Q: What does r2SCAN+rVV10 give for B4AsP3 [P63mc, #186]?
A: The bulk modulus is 165 GPa.

Q: What does DFT-r2SCAN give for K3AuO2 [P41212, #92]?
A: The bulk modulus is 31 GPa.

Task: estimate the DFT-r2SCAN result for Hf3Si4AsTe [Cmcm, #63].
Answer: bulk modulus 112 GPa

Q: What does DFT-r2SCAN give for Mg2Ti2GaB5 [P-3m1, #164]?
A: The bulk modulus is 137 GPa.

Q: What does DFT-r2SCAN give for thallium metavanadate [Pnma, #62]?
A: The bulk modulus is 14 GPa.

Task: estimate the r2SCAN+rVV10 result for Na2ZnSn2As4 [P-4m2, #115].
Answer: bulk modulus 48 GPa

Q: What does r2SCAN+rVV10 give for Rb3Ca2Cl7 [I4/mmm]?
A: The bulk modulus is 24 GPa.

Task: estimate the DFT-r2SCAN result for Li2Pd2Zn [I4/mmm, #139].
Answer: bulk modulus 44 GPa

Q: What does r2SCAN+rVV10 give for Cs3K2Mg4F13 [I4/mmm]?
A: The bulk modulus is 61 GPa.

Task: estimate the DFT-r2SCAN result for MgZn2O3 [Cc, #9].
Answer: bulk modulus 141 GPa

Task: estimate the DFT-r2SCAN result for CaTh(PO4)2 [Pmmn].
Answer: bulk modulus 106 GPa

Task: estimate the r2SCAN+rVV10 result for Cs2Mg24Te25 [I-4m2].
Answer: bulk modulus 36 GPa

Task: estimate the DFT-r2SCAN result for ZnInSbTe [Pmn21].
Answer: bulk modulus 45 GPa

Task: estimate the DFT-PBEsol result for Cu8TiTe4I4 [F-43m, #216].
Answer: bulk modulus 56 GPa

Q: What does r2SCAN+rVV10 give for La2Cu2Te3Se [P21, #4]?
A: The bulk modulus is 54 GPa.

Task: estimate the DFT-PBEsol result for LaNiZn [P-62m, #189].
Answer: bulk modulus 80 GPa

Q: What does DFT-r2SCAN give for HfTi2Os [Fm-3m, #225]?
A: The bulk modulus is 152 GPa.

Q: What does DFT-r2SCAN give for KRhSb [P4/nmm]?
A: The bulk modulus is 14 GPa.

Task: estimate the DFT-PBEsol result for Sc4O4N [R-3m].
Answer: bulk modulus 176 GPa

Q: What does DFT-r2SCAN give for IrMo2O6 [P42/mnm, #136]?
A: The bulk modulus is 287 GPa.

Q: What does DFT-r2SCAN give for RbNaLu2O4 [P-6m2, #187]?
A: The bulk modulus is 95 GPa.

Task: estimate the r2SCAN+rVV10 result for Ge [C2/m].
Answer: bulk modulus 68 GPa
Experiment gives Ge (diamond cubic, Fd-3m) a bulk modulus of 75.8 GPa.

Task: estimate the r2SCAN+rVV10 result for HgAl2Se2 [P-6m2].
Answer: bulk modulus 26 GPa

Q: What does DFT-r2SCAN give for Zn2Sn5P8 [P-42m, #111]?
A: The bulk modulus is 57 GPa.